formula	symmetry	system	functional	volume [Å³ per atom]	experiment
cubic K2SiF6	Fm-3m	+3% biaxial strain in the (001) plane	DFT (PBE)	16.3	unstrained K2SiF6 (Fm-3m): volume 14.99 Å³/atom (diffraction)